Simulation summary

Crystal; Space group; System; Method; Remark; Result; measured
AgCuSb₂Se₄; C2/c, #15; -; r2SCAN meta-GGA; -; "G 12 GPa; Young's modulus (Y) 31 GPa"; -
MnRh₂O₄; Pnma, #62; -; r2SCAN+U; -; "G 69 GPa; Young's modulus (Y) 186 GPa"; -
Pb4HfTi3O12; I4mm; -; r2SCAN with independent particles and HSE06's gap, at 589 nm; -; "Δn at 589 nm (for hν < direct Eg) 0.015; refractive index n at 589 nm (below the direct band gap) 2.38"; -
Rb2Ba3Ta2W2O15; P-3m1; temperature: 300; r2SCAN meta-GGA; -; κL,c(300 K) from DFT (r2SCAN) + phonon BTE 0.92 W/(m·K); -
Mn₄Fe₃Co₈Al; Pm3̄m, #221; -; r2SCAN meta-GGA; -; volume per atom 11.5 Å³/atom; -
CaSc2Se3; P-3m1; -; r2SCAN meta-GGA; -; "G 42 GPa; Young's modulus (Y) 105 GPa"; -
SrWO4; I41/amd; temperature: 300; Boltzmann equation in r2SCAN; -; "avg. lattice thermal conductivity (LTC) at room temperature with the r2SCAN meta-GGA 3.17 W/(m·K); r2SCAN BTE phonon thermal conductivity κph in the direction of poorest heat conduction at room temperature 2.97 W/(m·K); lattice thermal conductivity anisotropy ratio κ_max/κ_min at room temperature (BTE, r2SCAN) 1.20; average frequency-normalised phonon linewidth at room temperature (Boltzmann transport, r2SCAN) 3.98 %; coherence fraction κC/(κP + κC) at room temperature from r2SCAN BTE calculations 8.24 %"; SrWO4 (I41/a): thermal conductivity = 3 W/(m K) (single crystal, 298 K)
Cs₂NaInSb₂; Ibam, #72; -; r2SCAN+rVV10; -; bulk modulus 19 GPa; -
TaNb₆Al; R3̄m, #166; (112̄0) surface plane; r2SCAN meta-GGA; -; surface energy γ 2.27 J m-2; -
SrNd3Te4; Pm-3m; -; r2SCAN, from the optical spectrum; -; Drude plasma frequency 4.79 eV; -
Cs₂CdGeS₄; Pca2₁, #29; -; r2SCAN+rVV10; -; bulk modulus 28 GPa; -
Hg₂Zn₃Se₃; Pmm2, #25; -; r2SCAN+rVV10; -; "density 7.28 g/cm³; energy relative to competing phases 62 meV/atom; cohesive energy 2.39 eV/atom; DOS at EF 0.06 per eV per atom"; -
NbGe; Cmcm, #63; -; r2SCAN meta-GGA; -; "G 53 GPa; Young's modulus (Y) 143 GPa"; -
γ′-Fe4N; Pm-3m; -; r2SCAN meta-GGA; -; magnetic moment per atom 2.18 Bohr magnetons per atom; saturation moment per atom = 1.8 μB
B₃O₂F₁₃; C2, #5; -; a learned potential, on a structure that the potential relaxed and DFT didn't; -; "V_MLIP (MLIP-relaxed geometry, not DFT-relaxed) 13.89 Å³/atom; MLFF formation energy E_form of the MLFF-optimised structure without DFT re-optimisation -2.004 eV/atom; ML-potential decomposition energy (negative if stable, structure relaxed by the potential and not by DFT) 31 meV/atom"; -
FER-type zeolite SiO₂; Immm, #71; -; r2SCAN meta-GGA; -; volume per atom 18.8 Å³/atom; SiO2 (P3221): volume = 12.58 Å³/atom (298 K, diffraction)
BiSbTe₂Se₂; Cm, #8; temperature: 600, bands: hse06, carriers: electrons, doping: 19; perturbation theory (r2SCAN); -; ε_inf specified in the AMSET settings 18.0; -
MgCoMnF6; P42nm; -; r2SCAN+U; -; volume per atom 11.9 Å³/atom; -
KBaTiNbO₆; Pm, #6; -; r2SCAN meta-GGA; -; "density 5.26 g/cm³; energy relative to competing phases 7 meV/atom; cohesive energy 6.19 eV/atom"; -
Cu₂ZnSiTe₄; I4̄, #82; -; HSE06 hybrid DFT; -; computed band gap Eg 1.27 eV; Cu2ZnSiTe4 (stannite, I-42m): band gap = 1.47 eV (300 K, direct)
Mg₆Pt₅H₇; C2/m, #12; -; r2SCAN meta-GGA; -; bulk modulus 101 GPa; -
Dy₂Ge₆Se₉; P3̄1m, #162; -; r2SCAN+rVV10; 4f levels left out; computed min. direct gap 0.83 eV; -
KSe₂; Cmc2₁, #36; -; r2SCAN+rVV10; -; computed Kane parameter Ep for the transition across the lowest direct bandgap 0.07 eV; -
Y2WO6; P2/c; -; HSE06 hybrid DFT; -; computed min. direct gap 4.89 eV; -
Ru₃OsGa₄Al₄; C2, #5; -; Meep, on r2SCAN with the gap of HSE06; -; 365 nm extinction ratio as a wire-grid polarizer 46.6 dB; -
HfSn₂S₄; C2/m, #12; -; HSE06 hybrid DFT; -; "smallest vertical energy difference, up to 5 eV, between the electron band and the next band near the conduction band edge in HSE06 0.71 eV; limited electron density-of-states effective mass (HSE06) 0.60 m_0"; -
ScSnSe3; P-31m; -; r2SCAN+rVV10; -; bulk modulus 29 GPa; -
SiC; P3m1, #156; -; HSE06 hybrid DFT; -; volume per atom 10.4 Å³/atom; SiC (R3m): volume = 10.34 Å³/atom (diffraction)
CuAl₂; P4/mmm, #123; -; r2SCAN+rVV10; -; volume per atom 15.2 Å³/atom; CuAl2 (I4/mcm): volume = 14.96 Å³/atom (diffraction)
CuCdMnPtO₆; Pmmm, #47; -; r2SCAN+rVV10; -; "G 70 GPa; Young's modulus (Y) 189 GPa"; -
Cs₂HgSiTe₄; Fddd, #70; temperature: 300, mass of: Si, mass: 72.6; Boltzmann equation in r2SCAN+rVV10, with Si's mass set to 72.6; -; r²SCAN BTE mode-averaged phonon linewidth normalized by frequency at room temperature with mass substitution on one element 10.4 %; -
Zn₂AlAsSe₂; Cmc2₁, #36; -; DD-RSH-CAM with spin-orbit coupling; -; computed band gap Eg 2.99 eV; -